We ran HSE06 on CaAl2S4 (Pnma, #62) and found that its calculated band gap is 3.89 eV. In experiments on CaAl2S4 (Fddd), the band gap is 4.83 eV (single crystal, 13 K, optical absorption).
When zincblende ZnTe is calculated with r²SCAN+rVV10, the calculated band gap is 1.84 eV. When it is measured, the band gap is 2.26 eV (bulk).
We ran DD-RSH-CAM on CO2 (R-3m) and found that its calculated band gap is 12.20 eV.
We ran HSE06 on pyrochlore La2Ti2O7 and found that its calculated band gap is 4.47 eV. When La2Ti2O7 (P21) is measured, the optical gap is 4.0 eV.
When BeSc2Te4 (Pnma) is calculated with HSE06 with spin-orbit coupling, the calculated band gap is 0.90 eV.
When ordered Ge0.75Si0.25Te (Pmn21, #31) is calculated with HSE06, the calculated band gap is 0.50 eV.
When LaNb7S16 (Pmma, #51) is calculated with HSE06, the calculated band gap is 0.00 eV.
When Cs2HfO3 (P63/mcm, #193) is calculated with HSE06, the calculated band gap is 4.31 eV.
We ran HSE06 on AsSe2 (P21/c, #14) and found that its calculated band gap is 1.74 eV.
We ran HSE06 on kesterite Cu2BeSnS4 and found that its calculated band gap is 1.87 eV.
When LiCu5Nb2S8 (I-4m2) is calculated with r2SCAN, the calculated band gap is 1.82 eV.
When Tl2CdSiS4 (I-42m, #121) is calculated with HSE06, the calculated band gap is 1.67 eV.